Calculated properties

MgCd2HgSe4 in Amm2
functional: DFT-PBE
lowest optical phonon at the zone centre (negative if imaginary): 24.74 cm⁻¹

In1 N5 Sc3 Y1 in #8, under uniaxial strain of +3.6% in the [010] direction, other dimensions fixed
functional: PET-OMat-S+D3(BJ) (machine-learned potential)
energy relative to the unstrained cell: 17.00 meV/atom
uniaxial stress, positive in tension: 12.00 GPa

La2MoO6 in P-31m
functional: vdW-DF-C09
hole mass (harmonic mean over directions): 1.083 m_e

Hg1 Mg1 Se2 in #156
functional: PET-OMat-S (machine-learned potential)
volume: 28.8 Å³/atom

SnZnSe2, sheet, on the lattice of SnZnS2
functional: PBEsol+D3(BJ)
remark: doubtful
ionization energy: 4.58 eV

β-gallia in #12
functional: WC
theoretical smallest direct gap: 2.235 eV
expt.: smallest direct gap 4.9 eV (β, ARPES)

Al2 Ga1 In2 N5 in #160
functional: PET-OMat-S (machine-learned potential)
remark: without LO-TO splitting
top optical phonon: 776 cm-1

NiAg in P-6m2
functional: LDA (VWN)
mean Fermi velocity: 3.045 10⁵ m/s
largest spin moment on one atom: 0.200 μB

Al1 In2 N8 Sc5 in #3, ε_biax = -2.25% in the (001) plane, all other strains zero
functional: SevenNet-0 (machine-learned potential)
energy relative to the unstrained cell: 18.34 meV/atom
mean in-plane stress, positive in tension: -12.05 GPa

Co1 Mg1 O10 Zn8 in #156
functional: PBE+U
energy of formation: -1.85 eV/atom

Co6 Ge1 Pd2 Si7 in #6
functional: DFT-PBEsol
remark: doubtful: the result may have an error that comes from the set-up or the analysis
mean distance from the Co site to its first shell of neighbours: 2.489 Å

AlB2-type yttrium diboride
functional: PET-OMAD-S (machine-learned potential)
volume: 11.8 Å³/atom
expt.: volume 12.12 Å³/atom (diffraction)

Ba2 Bi1 O6 Ta1 in #123
functional: RPBE
volume: 17.0 Å³/atom

Al2 N3 Y1 in #156
functional: DFT (LDA)
volume: 12.4 Å³/atom

Ir1 Ru2 Ti1 in #123
functional: DFT-PBEsol
volume: 14.1 Å³/atom

CaBaHfZrO6 in Pm, +3% uniaxial strain along [100]
functional: HSE06@PBE
theoretical band gap: 5.46 eV

Ge2 Si1 Sn1 in #122
functional: DFT-PBEsol
lowest optical phonon at the zone centre (negative if imaginary): 61.69 cm⁻¹

Ge1 Si9 in #44
functional: GFN1-xTB (tight binding)
mean electron mass: 0.37 m_e

Ge1 O4 Si1 in #173, P3 atomic arrangement with 100% mixed pairs
functional: rigid-ion Morse (force field)
remark: doubtful
energy relative to the P321 order: -12.70 meV/atom

C4 Ge1 Sn5 in #44
functional: DFT-r2SCAN
density of states within about 0.2 eV of the Fermi level: 0.050 states/eV per atom

MnZn5O6 in P3m1, +3% uniaxial strain along [11-20], other dimensions held
functional: DFT-PBE
density of states within about 0.4 eV of the Fermi level: 0.057 states/eV per atom
spin polarisation near the Fermi level: 65.42 %
largest spin moment on one atom: 4.331 μB
energy relative to the unstrained cell: 5.930 meV/atom
uniaxial stress, positive in tension: 5.149 GPa

As1 F1 Re1 in #187
functional: rev-vdW-DF2
density of states within about 0.2 eV of the Fermi level: 0.749 states/eV per atom

Cd1 S2 Zn1 in #156
functional: DFT-PBEsol
bulk modulus: 68 GPa

In2 P1 Sb1 in #160
functional: PET-OMat-S (machine-learned potential)
volume: 31.4 Å³/atom

LuPd4P2 in P42/mnm
functional: DFT-PBEsol
density of states within about 0.4 eV of the Fermi level: 0.489 states/eV per atom
shear modulus (Hill average): 29.82 GPa
Young's modulus (Hill average): 84.44 GPa
elastic constant C11: 187.0 GPa
elastic constant C12: 146.0 GPa
elastic constant C13: 166.1 GPa

Ag3 Zn2 Zr3 in #25
functional: DFT-PBEsol
energy of formation: -0.03 eV/atom

Cu2 Rh1 Ta1 in #123
functional: DFT-r2SCAN
density of states within about 0.2 eV of the Fermi level: 0.932 states/eV per atom
mean Fermi velocity: 3.190 10⁵ m/s

Na2 Pd3 Se4 in #70
functional: AM05
mean electron mass: 0.42 m_e

Ru3Pt in P-6m2, -0.5% biaxial strain in the (0001) plane
functional: DFT-PBEsol
lattice constant a: 2.694 Å
lattice constant c: 17.38 Å
density: 15.15 g/cm³
mean distance to the nearest neighbour: 2.632 Å
shortest distance from Pt to its first shell of neighbours: 2.694 Å
longest distance from Pt to its first shell of neighbours: 2.754 Å

La1 Pd1 in #63
functional: SevenNet-0 (machine-learned potential)
volume: 26.0 Å³/atom

As8 Nb1 Ta1 W2 in #8
functional: DFT (LDA)
remark: doubtful: it includes the strain energy of another functional's geometry
energy of formation: -0.34 eV/atom

Co2 Ni2 Pt1 Si3 in #6
functional: SevenNet-l3i5 (machine-learned potential)
remark: doubtful: it relaxed to a cell whose proportions differ from the given one's by over 8%
bulk modulus: 156 GPa